{"formula": "Li₂SrTiO₄", "sg": "#121", "xc": "rigid-ion Morse (force field)", "VRH shear modulus G [GPa]": 35.82, "Young's modulus (Voigt–Reuss–Hill average) [GPa]": 93.85, "C11 [GPa]": 176.1, "C12 [GPa]": 68.65, "C13 [GPa]": 49.81, "C33 [GPa]": 94.75}
{"formula": "AuSnSb", "sg": "F-43m", "xc": "PET-OMat-S (machine-learned potential)", "VRH shear modulus G [GPa]": 8.37, "Young's modulus (Voigt–Reuss–Hill average) [GPa]": 24.14, "C11 [GPa]": 88.65, "C12 [GPa]": 58.16, "C44 [GPa]": 5.48, "Poisson's ratio ν_H in the Hill approximation": 0.441}
{"formula": "BaSr2Tl3Sn3H3", "sg": "R3", "xc": "MACE-MPA-0 (machine-learned potential)", "VRH shear modulus G [GPa]": 16.89, "Young's modulus (Voigt–Reuss–Hill average) [GPa]": 42.24, "C11 [GPa]": 68.46, "C12 [GPa]": 29.03, "C13 [GPa]": 16.25, "C33 [GPa]": 27.30}
{"formula": "K2Na2Cu4TeSe3", "sg": "Cm", "xc": "PET-OMAD-S+D3(BJ) (machine-learned potential)", "VRH shear modulus G [GPa]": 28.38, "Young's modulus (Voigt–Reuss–Hill average) [GPa]": 70.39, "highest Γ-point phonon frequency of the simulation cell [cm^-1]": 255.3, "excess enthalpy over a mechanical mixture of P3̄m1 KNaCu₂Te₂ and P3̄m1 KNaCu₂Se₂ [meV per atom]": 11.30, "Poisson's ratio ν_H in the Hill approximation": 0.240, "longitudinal wave velocity of the polycrystalline aggregate [km s⁻¹]": 4.102}
{"formula": "lead monoselenide", "sg": "#194", "expt.": "PbSe (Fm-3m): shear modulus = 26.2 GPa (isotropic average of measured elastic constants), Young's modulus = 64.8 GPa", "xc": "r²SCAN", "VRH shear modulus G [GPa]": 24.91, "Young's modulus (Voigt–Reuss–Hill average) [GPa]": 64.14, "C11 [GPa]": 68.80, "C12 [GPa]": 34.40, "C13 [GPa]": 38.90, "C33 [GPa]": 98.55}
{"formula": "IrRuCuAl", "sg": "#216", "xc": "MACE-MPA-0 (machine-learned potential)", "VRH shear modulus G [GPa]": 95.75, "Young's modulus (Voigt–Reuss–Hill average) [GPa]": 249.4, "C11 [GPa]": 303.3, "C12 [GPa]": 163.7, "C44 [GPa]": 118.3, "Poisson's ratio ν_H in the Hill approximation": 0.302}
{"formula": "CdLu₂SiO₆", "sg": "#148", "xc": "GGA-PBEsol", "VRH shear modulus G [GPa]": 55.41, "Young's modulus (Voigt–Reuss–Hill average) [GPa]": 147.3, "C11 [GPa]": 293.1, "C12 [GPa]": 151.1, "C13 [GPa]": 64.33}
{"formula": "NaAlGe", "sg": "#216", "xc": "PET-OMAD-S (machine-learned potential)", "VRH shear modulus G [GPa]": 28.86, "Young's modulus (Voigt–Reuss–Hill average) [GPa]": 73.53, "C11 [GPa]": 103.4, "C12 [GPa]": 29.66, "C44 [GPa]": 24.49, "Poisson's ratio ν_H in the Hill approximation": 0.274}
{"formula": "LiFeTi₂O₆", "sg": "#146", "xc": "MACE-MPA-0 (machine-learned potential)", "remark": "not the ground state", "VRH shear modulus G [GPa]": 61.50, "Young's modulus (Voigt–Reuss–Hill average) [GPa]": 160.2, "C11 [GPa]": 247.0, "C12 [GPa]": 106.2, "C13 [GPa]": 69.06, "C33 [GPa]": 236.0}
{"formula": "Hg4STe3", "sg": "P3m1", "xc": "GGA-PBEsol", "VRH shear modulus G [GPa]": 12.99, "Young's modulus (Voigt–Reuss–Hill average) [GPa]": 35.49, "C11 [GPa]": 61.29, "C12 [GPa]": 37.95, "C13 [GPa]": 30.48, "C33 [GPa]": 75.82}
{"formula": "Cu₂GeCl₆", "sg": "#148", "xc": "rVV10", "VRH shear modulus G [GPa]": 10.25, "Young's modulus (Voigt–Reuss–Hill average) [GPa]": 26.56, "C11 [GPa]": 52.06, "C12 [GPa]": 19.85, "C13 [GPa]": 6.94, "C33 [GPa]": 32.80}
{"formula": "Mg₂Zn₅STe₆", "sg": "#160", "xc": "PET-OMat-S (machine-learned potential)", "VRH shear modulus G [GPa]": 17.34, "Young's modulus (Voigt–Reuss–Hill average) [GPa]": 45.49, "C11 [GPa]": 65.15, "C12 [GPa]": 29.28, "C13 [GPa]": 23.67, "C33 [GPa]": 79.50}
{"formula": "Pb₂CdSe₃", "sg": "#164", "xc": "PET-OMAD-S (machine-learned potential)", "VRH shear modulus G [GPa]": 20.72, "Young's modulus (Voigt–Reuss–Hill average) [GPa]": 55.17, "C11 [GPa]": 79.56, "C12 [GPa]": 40.03, "C13 [GPa]": 44.42, "C33 [GPa]": 73.61}
{"formula": "CuAl₃N₂S₂", "sg": "#115", "xc": "GGA-PBEsol", "VRH shear modulus G [GPa]": 56.12, "Young's modulus (Voigt–Reuss–Hill average) [GPa]": 147.8, "C11 [GPa]": 234.3, "C12 [GPa]": 68.88, "C13 [GPa]": 114.5}
{"formula": "CoPdAu₂In", "sg": "#156", "xc": "PET-OMat-S (machine-learned potential)", "remark": "not the ground state", "VRH shear modulus G [GPa]": 19.58, "Young's modulus (Voigt–Reuss–Hill average) [GPa]": 55.35, "C11 [GPa]": 135.3, "C12 [GPa]": 102.4, "C13 [GPa]": 75.65, "C33 [GPa]": 178.6}
{"formula": "In3GaAlSb5", "sg": "Cm", "xc": "GGA-PBEsol", "VRH shear modulus G [GPa]": 23.79, "Young's modulus (Voigt–Reuss–Hill average) [GPa]": 60.88, "Poisson's ratio ν_H in the Hill approximation": 0.280, "Vickers hardness H_V from an empirical formula [GPa]": 3.592, "longitudinal wave velocity of the polycrystalline aggregate [km s⁻¹]": 3.789, "v_t (polycrystal) [km s⁻¹]": 2.096}
{"formula": "distrontium germanide", "sg": "#225", "xc": "PET-OMAD-S (machine-learned potential)", "VRH shear modulus G [GPa]": 12.26, "Young's modulus (Voigt–Reuss–Hill average) [GPa]": 31.41, "C11 [GPa]": 53.62, "C12 [GPa]": 9.07, "C44 [GPa]": 8.03, "highest Γ-point phonon frequency of the simulation cell [cm^-1]": 133.1}
{"formula": "SnSbSe", "sg": "#31", "xc": "PET-MAD-S 1.6 (machine-learned potential)", "VRH shear modulus G [GPa]": 12.91, "Young's modulus (Voigt–Reuss–Hill average) [GPa]": 34.88, "Poisson's ratio ν_H in the Hill approximation": 0.351, "longitudinal wave velocity of the polycrystalline aggregate [km s⁻¹]": 3.136, "v_t (polycrystal) [km s⁻¹]": 1.502, "elastic Debye temperature θ_D [K]": 160.2}
{"formula": "ordered WSi₁.₇₅Ge₀.₂₅", "sg": "#44", "xc": "PET-OMAD-S (machine-learned potential)", "VRH shear modulus G [GPa]": 165.1, "Young's modulus (Voigt–Reuss–Hill average) [GPa]": 392.9, "highest Γ-point phonon frequency of the simulation cell [cm^-1]": 418.9, "excess enthalpy over a mechanical mixture of I4/mmm WSi₂ and I4/mmm WGe₂ [meV per atom]": 8.609, "Poisson's ratio ν_H in the Hill approximation": 0.190, "longitudinal wave velocity of the polycrystalline aggregate [km s⁻¹]": 6.489}
{"formula": "Fe₂Ni₃Pd", "sg": "#123", "xc": "SevenNet-l3i5 (machine-learned potential)", "VRH shear modulus G [GPa]": 67.73, "Young's modulus (Voigt–Reuss–Hill average) [GPa]": 182.5, "C11 [GPa]": 299.8, "C12 [GPa]": 86.48, "C13 [GPa]": 190.1, "C33 [GPa]": 321.1}
{"formula": "TiSn2S4Se2", "sg": "P-3m1", "xc": "rVV10", "VRH shear modulus G [GPa]": 20.32, "Young's modulus (Voigt–Reuss–Hill average) [GPa]": 51.50, "C11 [GPa]": 113.5, "C12 [GPa]": 30.43, "C13 [GPa]": 15.17}
{"formula": "Ca₈AgAu₃", "sg": "#89", "xc": "PET-MAD-S 1.6 (machine-learned potential)", "VRH shear modulus G [GPa]": 15.21, "Young's modulus (Voigt–Reuss–Hill average) [GPa]": 39.82, "C11 [GPa]": 62.87, "C12 [GPa]": 27.59, "C13 [GPa]": 20.16, "C33 [GPa]": 53.35}
{"formula": "ordered ZnSe₀.₅Te₀.₅", "sg": "#156", "xc": "PET-OMAD-S (machine-learned potential)", "VRH shear modulus G [GPa]": 24.79, "Young's modulus (Voigt–Reuss–Hill average) [GPa]": 64.63, "C11 [GPa]": 89.75, "C12 [GPa]": 40.89, "C13 [GPa]": 31.26, "C33 [GPa]": 106.7}
{"formula": "LiIrTe₂", "sg": "#164", "xc": "PET-OMAD-S (machine-learned potential)", "VRH shear modulus G [GPa]": 31.91, "Young's modulus (Voigt–Reuss–Hill average) [GPa]": 79.23, "C11 [GPa]": 144.9, "C12 [GPa]": 59.54, "C13 [GPa]": 30.75, "C33 [GPa]": 39.59}
{"formula": "BaCaTi₂O₆", "sg": "#146", "xc": "rigid-ion Morse (force field)", "VRH shear modulus G [GPa]": 54.68, "Young's modulus (Voigt–Reuss–Hill average) [GPa]": 142.9, "highest Γ-point phonon frequency of the simulation cell [cm^-1]": 785.8, "excess enthalpy over a mechanical mixture of R3̄ CaTiO₃ and R3̄ BaTiO₃ [meV per atom]": 26.40, "Poisson's ratio ν_H in the Hill approximation": 0.307, "longitudinal wave velocity of the polycrystalline aggregate [km s⁻¹]": 6.593}
{"formula": "TaRh", "sg": "#129", "xc": "PET-OMAD-S (machine-learned potential)", "VRH shear modulus G [GPa]": 44.63, "Young's modulus (Voigt–Reuss–Hill average) [GPa]": 125.3, "C11 [GPa]": 258.8, "C12 [GPa]": 254.1, "C13 [GPa]": 167.2, "C33 [GPa]": 276.9}
{"formula": "CuSi₂P₃", "sg": "#44", "xc": "GGA-PBEsol", "VRH shear modulus G [GPa]": 56.00, "Young's modulus (Voigt–Reuss–Hill average) [GPa]": 142.5, "Poisson's ratio ν_H in the Hill approximation": 0.273, "longitudinal wave velocity of the polycrystalline aggregate [km s⁻¹]": 7.343, "v_t (polycrystal) [km s⁻¹]": 4.105, "elastic Debye temperature θ_D [K]": 522.0}
{"formula": "Ca2SnSeS2", "sg": "C2", "xc": "PET-OMAD-S (machine-learned potential)", "VRH shear modulus G [GPa]": 31.92, "Young's modulus (Voigt–Reuss–Hill average) [GPa]": 80.36, "highest Γ-point phonon frequency of the simulation cell [cm^-1]": 234.1, "excess enthalpy over a mechanical mixture of Immm Ca₂SnS₃ and Immm Ca₂SnSe₃ [meV per atom]": 6.776, "Poisson's ratio ν_H in the Hill approximation": 0.259, "longitudinal wave velocity of the polycrystalline aggregate [km s⁻¹]": 4.981}
{"formula": "indium monophosphide", "expt.": "shear modulus = 34.3 GPa (isotropic average of measured elastic constants), Young's modulus = 95 GPa (polycrystal), C11 = 101.1 GPa (zincblende, 300 K), C12 = 57.6 GPa (cubic ZnS structure), C44 = 45.6 GPa", "xc": "r²SCAN", "VRH shear modulus G [GPa]": 34.70, "Young's modulus (Voigt–Reuss–Hill average) [GPa]": 89.09, "C11 [GPa]": 98.55, "C12 [GPa]": 53.69, "C44 [GPa]": 46.50}
{"formula": "Ag₂CdGeS₂Se₂", "sg": "#42", "xc": "GGA-PBEsol", "VRH shear modulus G [GPa]": 16.14, "Young's modulus (Voigt–Reuss–Hill average) [GPa]": 44.49, "Poisson's ratio ν_H in the Hill approximation": 0.378, "longitudinal wave velocity of the polycrystalline aggregate [km s⁻¹]": 3.906, "v_t (polycrystal) [km s⁻¹]": 1.729, "elastic Debye temperature θ_D [K]": 201.6}
{"formula": "AlGaTe₃", "sg": "#36", "xc": "PET-OMat-S+D3(BJ) (machine-learned potential)", "VRH shear modulus G [GPa]": 15.55, "Young's modulus (Voigt–Reuss–Hill average) [GPa]": 40.01, "Poisson's ratio ν_H in the Hill approximation": 0.286}
{"formula": "RbZnAs", "sg": "#129", "xc": "GGA-PBEsol", "VRH shear modulus G [GPa]": 16.41, "Young's modulus (Voigt–Reuss–Hill average) [GPa]": 40.18, "C11 [GPa]": 64.92, "C12 [GPa]": 14.88, "C13 [GPa]": 13.49, "C33 [GPa]": 25.99}